With r2SCAN, we obtain for tetragonal BeCdGe₂P₄ (space group I4̄, #82) a lattice constant a of 5.444 Å, a lattice constant c of 10.74 Å, a density of 4.077 g/cm³ and a mean distance to the nearest neighbour of 2.285 Å.

Calculations on monoclinic BaSrCa₄O₆ (space group C2/m, #12) with PBEsol yield a lattice constant a of 18.29 Å, a lattice constant b of 3.492 Å, a lattice constant c of 6.066 Å, a density of 4.373 g/cm³, a mean distance to the nearest neighbour of 2.421 Å and a β of the conventional cell of 109.4 °.

Calculations on monoclinic Y₂C₃N₆ (space group C2/m, #12) (ε_biax = +1.2% in the (001) plane) with r2SCAN yield a lattice constant a of 14.46 Å, a lattice constant b of 3.820 Å, a lattice constant c of 5.207 Å, a density of 3.460 g/cm³, a mean distance to the nearest neighbour of 1.427 Å and a shortest distance from C to its first shell of neighbours of 1.212 Å.

Measurements on CuAl2O4 (H1_1 (spinel type), Fd-3m) at ambient pressure find a = 8.09 Å (diffraction). Measurements on CuAl2O4 (spinel, Fd-3m) at ambient pressure find a density of 4.6 g/cm³ (X-ray density). With r2SCAN, we obtain for CuAl2O4 (space group Fd-3m) (at 3 GPa) a lattice constant a of 8.034 Å, a density of 4.650 g/cm³, a mean distance to the nearest neighbour of 1.906 Å, a shortest distance from O to its first shell of neighbours of 1.900 Å, a longest distance from O to its first shell of neighbours of 1.940 Å and a change in volume of -1.388 %.

Calculations on Ga4AlP5 (space group R3m) (+0.8% biaxial strain in the (0001) plane) with r2SCAN yield a lattice constant a of 3.885 Å, a lattice constant c of 47.08 Å, a density of 3.731 g/cm³, a mean distance to the nearest neighbour of 2.363 Å, a shortest distance from Al to its first shell of neighbours of 2.366 Å and a longest distance from Al to its first shell of neighbours of 2.372 Å.

Calculations on rhombohedral Al₂B₃P₄As (space group R3m, #160) with r2SCAN yield a lattice constant a of 3.492 Å, a lattice constant c of 43.87 Å, a density of 3.067 g/cm³, a mean distance to the nearest neighbour of 2.087 Å, a shortest distance from Al to its first shell of neighbours of 2.249 Å and a longest distance from Al to its first shell of neighbours of 2.373 Å.

Calculations on cubic RbKHgTe (space group F4̄3m, #216) with PBEsol yield a lattice constant a of 8.315 Å, a density of 5.232 g/cm³ and a mean distance to the nearest neighbour of 3.600 Å.

Calculations on WMo2TaO8 (space group P2/m) with r2SCAN yield a lattice constant a of 4.942 Å, a lattice constant b of 2.769 Å, a lattice constant c of 9.869 Å, a density of 8.418 g/cm³, a mean distance to the nearest neighbour of 1.982 Å and a β of the conventional cell of 90.02 °.

With HSE06, we obtain for trigonal In₂Al₄As₅Bi (space group P3m1, #156) a lattice constant a of 4.177 Å, a lattice constant c of 20.66 Å, a density of 4.899 g/cm³, a mean distance to the nearest neighbour of 2.516 Å, a shortest distance from Bi to its first shell of neighbours of 2.647 Å and a longest distance from Bi to its first shell of neighbours of 2.728 Å.

In the lab, unstrained CuInS2 (chalcopyrite, I-42d) shows a density of 4.75 g/cm³. In the lab, unstrained CuInS2 (P-4m2) shows a = 3.932, c = 5.498 Å (single crystal, single-crystal X-ray diffraction). With HSE06, we obtain for CuAu-ordered CuInS2 (space group P-4m2) (+0.5% uniaxial strain along [110]) a lattice constant a of 3.949 Å, a lattice constant c of 5.504 Å, a density of 4.692 g/cm³, a mean distance to the nearest neighbour of 2.374 Å, a shortest distance from S to its first shell of neighbours of 2.340 Å and a longest distance from S to its first shell of neighbours of 2.477 Å.

Calculations on tetragonal Nb₇Pt (space group I4/mmm, #139) with r2SCAN yield a lattice constant a of 4.621 Å, a lattice constant c of 13.13 Å, a density of 10.01 g/cm³ and a mean distance to the nearest neighbour of 2.811 Å.

With r2SCAN, we obtain for Co2Al2Ge (space group P-3m1) a lattice constant a of 3.942 Å, a lattice constant c of 4.903 Å, a density of 6.152 g/cm³ and a mean distance to the nearest neighbour of 2.407 Å.